First-principles data

We ran mBEEF on TlScCdF6 in P312 and found that its atomic volume is 19 Å^3/atom. We ran PBEsol on Ca2ZnSnN in P4/mmm and found that its ΔH_f is -0.6 eV atom⁻¹. We ran HSE06 on TaCu3 in P-6m2 and found that its density of states N(E) averaged over approximately E_F ± 0.2 eV is 0.434 states/eV per atom and its average Fermi velocity is 6.403 10⁵ m/s. We ran HSE06 on Li2Al2SeTe3 in P3m1 and found that its calculated electronic band gap is 0.0 eV. When Mg2GeO4 in P-3m1 is calculated with rigid-ion Morse (force field), the frequency of the lowest Γ-point optical mode (negative values denote imaginary frequencies) is 48.14 cm⁻¹. When AlB2-type HfB2 (-1.5% uniaxial strain along [11-20]) is calculated with PBEsol, the atomic volume is 10 Å^3/atom. Experiment gives unstrained HfB2 (P6/mmm) a volume of 9.90 Å³/atom (diffraction). When BaSrScTaO6 in Cm is calculated with PBEsol, the atomic volume is 13 Å^3/atom. When K2TlCl3 in Immm is calculated with DSH, the calculated direct band gap is 6.642 eV. When Sc3AlN4 in I4/mmm (at 10 GPa) is calculated with HSE06, the atomic volume is 10 Å^3/atom. We ran r2SCAN+D3(BJ) on LuSnSbO6 in P312 and found that its CBM effective mass is 0.34 m0. When BaAu2B2 in I4/mmm is calculated with MACE-MPA-0 (machine-learned potential), the ΔH_f is 0.3 eV atom⁻¹. When B3N2P in P3m1 is calculated with PBEsol (remark: without LO-TO splitting), the maximum zone-center phonon frequency (no LO-TO splitting) is 1050 cm⁻¹. When PdNb2S4Se2 in C2/m (+1% uniaxial strain along [010]) is calculated with rVV10, the density of states N(E) averaged over approximately E_F ± 0.2 eV is 0.180 states/eV per atom, the strain energy per atom is 0.979 meV atom⁻¹ and the applied uniaxial stress (σ > 0 for tension) is 1.422 GPa. When TaIr in P4/mmm (+1.5% uniaxial strain along [100]) is calculated with PET-OMAD-S (machine-learned potential), the frequency of the lowest Γ-point optical mode (negative values denote imaginary frequencies) is 127.0 cm⁻¹. We ran HSE06 on TiPtCuIn in F-43m and found that its calculated electronic band gap is 0.0 eV. When NaMoTl2F6 in Fm-3m (+2% biaxial strain in the (111) plane, other dimensions held) is calculated with evGW@r2SCAN, the calculated electronic band gap is 4.5 eV. We ran SevenNet-l3i5 (machine-learned potential) on TaWRu4Pt2 in I4/mmm and found that its Hill shear modulus is 76.80 GPa, its aggregate Young's modulus Y (VRH) is 211.1 GPa, its elastic tensor component C11 is 378.2 GPa, its elastic tensor component C12 is 197.4 GPa, its elastic tensor component C13 is 255.1 GPa and its elastic tensor component C33 is 360.0 GPa. We ran SevenNet-l3i5+D3(BJ) (machine-learned potential) on LuAlCO in R-3m and found that its frequency of the lowest Γ-point optical mode (negative values denote imaginary frequencies) is 74.94 cm⁻¹. We ran LDA on NbN in I41md (+1.2% biaxial strain in the (001) plane) and found that its calculated electronic band gap is 0.4 eV. Experiment gives unstrained NbN (Fm-3m) a band gap of 0 eV (a metal, no gap). We ran HSE06 on FeB in Cmcm (+2.4% biaxial strain in the (001) plane, other dimensions held) (remark: doubtful: the cells may be in different spin or electronic states, so their differences needn't come from the stated change) and found that its frequency of the lowest Γ-point optical mode (negative values denote imaginary frequencies) is 124.2 cm⁻¹. We ran LDA on Ca4YScSe6 in C2/m and found that its density of states N(E) averaged over approximately E_F ± 0.4 eV is 0.389 states/eV per atom. When LaInO3 in P63/mmc is calculated with PBEsol, the calculated electronic band gap is 2.2 eV. We ran r²SCAN on Al7P6Sb in R3m and found that its calculated density is 2.717 g/cc, its mean NN distance is 2.387 Å, its lattice parameter along the a axis is 3.939 Å, its lattice parameter c is 67.77 Å and its mean bond length between the Al site and its 4 nearest neighbours is 2.417 Å. When CuAu-ordered InGaSb2 in P-4m2 (1 + 1 superlattice) is calculated with PET-OMAD-S+D3(BJ) (machine-learned potential), the atomic volume is 30 Å^3/atom. We ran TPSS on Fe4Si3Ge in Im-3m and found that its atomic volume is 11 Å^3/atom. We ran PET-MAD-S 1.6 (machine-learned potential) on Ag2ZnSiO4 in Pc (-3% biaxial strain in the (001) plane) and found that its strain energy per atom is 6.472 meV atom⁻¹ and its avg. in-plane stress (+ = tension) is -2.591 GPa. When Cr3Si-type V3Ge (-2.4% uniaxial strain along [110]) is calculated with PBEsol, the frequency of the lowest Γ-point optical mode (negative values denote imaginary frequencies) is 121.9 cm⁻¹. We ran PBEsol on NbVO5 in P4/nmm and found that its ΔH_f is -2.5 eV atom⁻¹. When Cd3Zn3S2Se4 in P3m1 is calculated with PET-OMat-S (machine-learned potential), the atomic volume is 25 Å^3/atom. When CuSiS3 in Pmma is calculated with PBEsol+D3(BJ), the density of states N(E) averaged over approximately E_F ± 0.4 eV is 0.383 states/eV per atom. When PdCu5 in P-62m is calculated with r2SCAN+D3(BJ)-ATM, the atomic volume is 12 Å^3/atom. When CdMg2Se2Te in Cmc21 is calculated with PBEsol, the frequency of the lowest Γ-point optical mode (negative values denote imaginary frequencies) is 37.80 cm⁻¹, the orientationally averaged electronic relative permittivity ε_r,∞ is 5.857, the orientation-averaged phonon thermal conductivity at 300 K is 3.807 W/m-K, the κ_l,avg (300 K, no isotope scattering) is 3.886 W/m-K and the static refractive index n(0) averaged over directions is 2.420.